Calculated properties

DFT (PBEsol) gives trigonal MnNi₃Ga₂ [P3̄m1, no. 164] ((0001)-plane biaxial strain: +1.5%, cell clamped out of plane) a density of states within about 0.2 eV of the Fermi level of 0.608 states/eV per atom, a spin polarisation near the Fermi level of -26.65 %, a largest spin moment on one atom of 3.345 μB, an energy relative to the unstrained cell of 6.899 meV/atom and a mean in-plane stress, positive in tension of 5.989 GPa. r2SCAN meta-GGA predicts that rhombohedral InGa₄P₂Bi₃ [R3m, no. 160] has a volume of 28.2 Å³/atom. TPSS predicts that cubic strontium dioxide (SrO₂) [Pa3̄, no. 205] (remark: doubtful: it includes the strain energy of another functional's geometry) has an energy of formation of -1.87 eV/atom. As measured, SrO2 (I4/mmm) has a formation enthalpy of -633.6 kJ/mol (298 K, Kubaschewski thermochemical tables). r²SCAN+D3(BJ) gives Zr3Sb [Pmmn] a theoretical band gap of 0.00 eV. DFT (PBEsol) predicts that triclinic AlPTe₃Se [P1, no. 1] has a volume of 29.6 Å³/atom. DFT (PBEsol) predicts that orthorhombic RbO₂Cl [Cmcm, no. 63] has a volume of 20.0 Å³/atom. DFT (PBEsol) gives TiSiC2 [R3m] (at 12 GPa) a change in volume of -5.530 %. PET-MAD-S 1.6 (machine-learned potential) gives monoclinic Na₂Hg₂TeSe [C2/m, no. 12] an energy of formation of -0.66 eV/atom. HSE06 hybrid DFT gives trigonal Na₂HfAs₂ [P3̄m1, no. 164] (lattice fixed to that of Na₂ThAs₂) a theoretical smallest direct gap of 1.247 eV. r2SCAN meta-GGA gives triclinic Sn₄Ge₂Si₃C₃ [P1, no. 1] a density of states within about 0.4 eV of the Fermi level of 0.118 states/eV per atom, a highest zone-centre vibration of the computed cell of 584.6 cm⁻¹ and an energy of mixing from Ge2SiC and Sn2SiC in the R3m structure of 19.22 meV/atom. DFT (PBEsol) gives cubic Hf₃SiC [Pm3̄m, no. 221] a volume of 16.8 Å³/atom. DFT-LDA gives Y2GaSi2 [Immm] an energy of formation of -0.79 eV/atom.